DFT results

[r2SCAN+rVV10] C20H14CdO10 [P-1]: volume per atom = 9.5 A^3/atom; vs experiment: volume 9.88 Å³/atom (110 K, diffraction)
[r2SCAN] SrLa3Au2 [Pmc21]: volume per atom = 31.4 A^3/atom
[r2SCAN+rVV10] Ba8RhP3Br4 [R-3m]: volume per atom = 36.1 A^3/atom
[r2SCAN] CaMgIn [I4/mmm]: volume per atom = 28.3 A^3/atom